Task: estimate the DFT (LDA) result for Na2SrMgBi2 intermetallic (P-4m2).
Answer: lowest optical phonon at the zone centre (negative if imaginary) 30.30 cm⁻¹

Task: estimate the rVV10 result for C6H4ClNO2 (P1) (at 4 GPa).
Answer: volume 9 Å³ per atom
As measured, C6H4ClNO2 (P1) at ambient pressure has a volume of 11.08 Å³/atom (90 K, diffraction).